Computed values

Within r²SCAN, Mg2ZnCdSe4 (space group Cm) is found to have a lattice constant a of 13.92 Å, a lattice constant b of 4.183 Å, a lattice constant c of 7.249 Å, a density of 4.333 g/cm³, a mean distance to the nearest neighbour of 2.524 Å and a β of the conventional cell of 100.0 °. orthorhombic BaAgZn2Ga (space group Imm2) was studied in r²SCAN, where its lattice constant a equals 4.684 Å, its lattice constant b equals 4.756 Å, its lattice constant c equals 10.15 Å, its density equals 6.546 g/cm³, its mean distance to the nearest neighbour equals 2.785 Å and its shortest distance from Ag to its first shell of neighbours equals 2.657 Å. Within r²SCAN, wurtzite AlN (space group P63mc) (-1.6% biaxial strain in the (11-20) plane) is found to have a lattice constant a of 3.076 Å, a lattice constant c of 4.896 Å, a density of 3.349 g/cm³, a mean distance to the nearest neighbour of 1.870 Å, a shortest distance from Al to its first shell of neighbours of 1.870 Å and a longest distance from Al to its first shell of neighbours of 1.882 Å. Measurements on unstrained AlN (2H, P63mc) find a = 3.114, c = 4.986 Å and a density of 3.26 g/cm³. Within HSE06+D3, hexagonal PF5 (space group P6_3/mmc) (external pressure of 0.5 GPa) is found to have a lattice constant a of 5.474 Å, a lattice constant c of 6.067 Å, a density of 2.656 g/cm³, a mean distance to the nearest neighbour of 1.551 Å, a shortest distance from F to its first shell of neighbours of 1.533 Å and a longest distance from F to its first shell of neighbours of 1.587 Å. Experiment gives PF5 (hexagonal, P63/mmc) at ambient pressure a = 5.563, c = 6.176 Å (frozen solid). Within r²SCAN, rhombohedral InGaO3 (space group R3c) is found to have a lattice constant a of 5.253 Å, a lattice constant c of 13.80 Å, a density of 7.026 g/cm³, a mean distance to the nearest neighbour of 1.974 Å, a shortest distance from O to its first shell of neighbours of 1.939 Å and a longest distance from O to its first shell of neighbours of 2.248 Å. Within r²SCAN, HfSn3S6Se2 (space group C2/m) is found to have a lattice constant a of 12.82 Å, a lattice constant b of 7.512 Å, a lattice constant c of 7.395 Å, a density of 5.000 g/cm³, a mean distance to the nearest neighbour of 2.591 Å and a β of the conventional cell of 124.4 °. CdZn5S4Te2 (space group Cm) was studied in r²SCAN, where its lattice constant a equals 14.99 Å, its lattice constant b equals 4.046 Å, its lattice constant c equals 9.605 Å, its density equals 4.877 g/cm³, its mean distance to the nearest neighbour equals 2.410 Å and its β of the conventional cell equals 105.9 °. Mg2CdHg4S7 (space group R3m) (+0.5% biaxial strain in the (0001) plane) was studied in HSE06, where its lattice constant a equals 4.159 Å, its lattice constant c equals 70.32 Å, its density equals 5.616 g/cm³, its mean distance to the nearest neighbour equals 2.517 Å, its shortest distance from Cd to its first shell of neighbours equals 2.546 Å and its longest distance from Cd to its first shell of neighbours equals 2.558 Å. Within r²SCAN, stannite Cu2ZnSnS4 is found to have a lattice constant a of 5.404 Å, a lattice constant c of 10.85 Å, a density of 4.604 g/cm³, a mean distance to the nearest neighbour of 2.320 Å, a shortest distance from S to its first shell of neighbours of 2.296 Å and a longest distance from S to its first shell of neighbours of 2.440 Å. Experimentally, it has a = 5.434, c = 10.856 Å (single crystal, single-crystal diffraction) and a density of 4.567 g/cm³ (kesterite, powder, X-ray density, X-ray diffraction). Within r²SCAN, rutile-type RuO2 is found to have a lattice constant a of 4.480 Å, a lattice constant c of 3.107 Å, a density of 7.088 g/cm³, a mean distance to the nearest neighbour of 1.934 Å, a shortest distance from Ru to its first shell of neighbours of 1.934 Å and a longest distance from Ru to its first shell of neighbours of 1.984 Å. Measurements on RuO2 (P42/mnm) find a = 4.51, c = 3.11 Å (tetragonal) and a density of 6970 kg/m³ (tetragonal, 298 K). Within HSE06, CuCdAlS3 (space group Cm) (+1% biaxial strain in the (001) plane) is found to have a lattice constant a of 13.00 Å, a lattice constant b of 3.889 Å, a lattice constant c of 5.501 Å, a density of 3.955 g/cm³, a mean distance to the nearest neighbour of 2.309 Å and a shortest distance from Cd to its first shell of neighbours of 2.513 Å. cubic NbO (space group Pm-3m) was studied in r²SCAN, where its lattice constant a equals 4.218 Å, its density equals 7.229 g/cm³ and its mean distance to the nearest neighbour equals 2.109 Å. Experiment gives NbO (Pm-3m) a = 4.211 Å (298 K) and a density of 7.3 g/cm³ (X-ray). Within r2SCAN+D3(BJ), PtSeTe (space group P-3m1) is found to have a lattice constant a of 3.903 Å, a lattice constant c of 10.22 Å, a density of 9.889 g/cm³, a mean distance to the nearest neighbour of 2.613 Å, a shortest distance from Te to its first shell of neighbours of 2.666 Å and a longest distance from Te to its first shell of neighbours of 2.666 Å. Within PBEsol, tetragonal ZnAl3 (space group I4/mmm) is found to have a lattice constant a of 3.959 Å, a lattice constant c of 8.067 Å, a density of 3.844 g/cm³ and a mean distance to the nearest neighbour of 2.799 Å. Within r²SCAN, MgHgGe2As4 (space group I-4) (+2.4% uniaxial strain along [001]) is found to have a lattice constant a of 5.914 Å, a lattice constant c of 11.51 Å, a density of 5.526 g/cm³, a mean distance to the nearest neighbour of 2.496 Å, a shortest distance from As to its first shell of neighbours of 2.450 Å and a longest distance from As to its first shell of neighbours of 2.654 Å. Within HSE06, tetragonal B5N2P2As (space group I-4m2) (under uniaxial strain of -2% in the [001] direction) is found to have a lattice constant a of 3.003 Å, a lattice constant c of 20.84 Å, a density of 3.871 g/cm³, a mean distance to the nearest neighbour of 1.788 Å, a shortest distance from As to its first shell of neighbours of 1.964 Å and a longest distance from As to its first shell of neighbours of 1.964 Å.